{"compound": "BiTeI", "space_group": "P6₃mc", "method": "r2SCAN", "remark": "doubtful: it includes the strain energy of another functional's geometry", "formation energy [eV per atom]": -0.49, "observed": "BiTeI (P3m1): formation enthalpy -82.58 kJ/mol, or -0.2853 eV/atom (298 K, EMF data of Aliev and Babanly 2008)"}
{"compound": "CsLiTa₂O₆", "space_group": "Fm3̄m", "method": "PBE", "formation energy [eV per atom]": -2.54}
{"compound": "Si₆GeSn₅", "space_group": "P3m1", "method": "PET-OMat-S+D3(BJ) (machine-learned potential)", "formation energy [eV per atom]": 0.14}
{"compound": "ZnTiCTe", "space_group": "R3m", "method": "r2SCAN", "formation energy [eV per atom]": 0.16}
{"compound": "Be4TeS7", "space_group": "F-43m", "method": "MACE-MPA-0 (machine-learned potential)", "formation energy [eV per atom]": -0.47}
{"compound": "Mn₂Co₃NiO₆", "space_group": "C2/m", "method": "PBE+U", "formation energy [eV per atom]": -1.32}
{"compound": "Pt2Pd2Si3Ge", "space_group": "Pm", "method": "MS2", "remark": "doubtful: it includes the strain energy of another functional's geometry", "formation energy [eV per atom]": -0.50}
{"compound": "CoAu6Si", "space_group": "P4/mmm", "method": "PBE", "remark": "doubtful: it includes the strain energy of another functional's geometry", "formation energy [eV per atom]": 0.28}
{"compound": "Mg₂Co₃Pd₃C₂", "space_group": "P4̄m2", "method": "PBEsol", "formation energy [eV per atom]": -0.08}
{"compound": "MgCuO₂", "space_group": "Pmn2₁", "method": "r2SCAN", "remark": "doubtful: it includes the strain energy of another functional's geometry", "formation energy [eV per atom]": -1.70}
{"compound": "Ti₂CN", "space_group": "Cm", "method": "PBE", "remark": "doubtful: it includes the strain energy of another functional's geometry", "formation energy [eV per atom]": -1.37}
{"compound": "Li₅FeGe₂O₈", "space_group": "C2", "method": "PBE+U", "formation energy [eV per atom]": -2.23}
{"compound": "Sb₂RuAlO₆", "space_group": "C2/m", "method": "PBE", "remark": "doubtful: it includes the strain energy of another functional's geometry", "formation energy [eV per atom]": -1.25}
{"compound": "GeS", "space_group": "Cmcm", "method": "rev-vdW-DF2", "formation energy [eV per atom]": -0.36, "observed": "GeS (Pnma): formation enthalpy -69 kJ/mol (298 K)"}
{"compound": "GaScAl₂O₆", "space_group": "Pmma", "system": "ordering with Pmma symmetry, 33% of pairs unlike", "method": "rSCAN", "remark": "doubtful: it includes the strain energy of another functional's geometry", "formation energy [eV per atom]": -3.08}
{"compound": "rock salt CdTe", "method": "LDA", "formation energy [eV per atom]": -0.23, "observed": "CdTe (zincblende, F-43m): formation enthalpy -100.5 kJ/mol, or -0.5208 eV/atom (298.15 K)"}
{"compound": "Mn₂NiO₃", "space_group": "P3̄m1", "method": "PBE", "formation energy [eV per atom]": -1.08}
{"compound": "Sr₂YV₃O₉", "space_group": "P1", "method": "PBE+U", "formation energy [eV per atom]": -3.00}
{"compound": "TaMo₃S₈", "space_group": "Pmm2", "method": "PBE", "remark": "doubtful: it includes the strain energy of another functional's geometry", "formation energy [eV per atom]": -0.95}
{"compound": "FeCr₂CSn", "space_group": "P4/mmm", "method": "MACE-MPA-0 (machine-learned potential)", "formation energy [eV per atom]": 0.04}
{"compound": "SrCaTi₂O₆", "space_group": "P4/mmm", "method": "r2SCAN", "remark": "doubtful", "formation energy [eV per atom]": -3.42}
{"compound": "NaH₆SeO₆F", "space_group": "R3", "method": "PBEsol", "formation energy [eV per atom]": -1.17}
{"compound": "CsAu₂Cl₃", "space_group": "Cmcm", "method": "PBE", "formation energy [eV per atom]": -0.72}
{"compound": "SiCO₄", "space_group": "C2", "method": "MACE-MPA-0+D3(BJ) (machine-learned potential)", "formation energy [eV per atom]": -2.06}
{"compound": "Sn₂Si₅", "space_group": "Imma", "method": "PET-OMat-S (machine-learned potential)", "formation energy [eV per atom]": 0.11}
{"compound": "NaCdAsO4", "space_group": "Pnma", "method": "PBE", "formation energy [eV per atom]": -1.46}
{"compound": "Si₄Sn₃Ge", "space_group": "P4̄3m", "method": "MACE-MPA-0 (machine-learned potential)", "formation energy [eV per atom]": 0.13}
{"compound": "CuFeSe₂", "space_group": "P4̄2m", "method": "PW91", "remark": "not the ground state; doubtful: it includes the strain energy of another functional's geometry", "formation energy [eV per atom]": -0.12}
{"compound": "Mo₂Co", "space_group": "Fm3̄m", "method": "LDA", "formation energy [eV per atom]": 0.61}
{"compound": "LiMnBi₂", "space_group": "P4/nmm", "method": "r2SCAN", "remark": "not the ground state; doubtful: it includes the strain energy of another functional's geometry", "formation energy [eV per atom]": -0.04}
{"compound": "cubic KNbO₃", "method": "r2SCAN", "remark": "doubtful: it includes the strain energy of another functional's geometry", "formation energy [eV per atom]": -2.79, "observed": "KNbO3 (orthorhombic perovskite, Amm2): formation enthalpy -1336 kJ/mol (powder, 298 K, oxide melt solution calorimetry with thermochemical cycle)"}
{"compound": "ZnGa2S4", "space_group": "P1", "method": "PBEsol", "formation energy [eV per atom]": -0.74}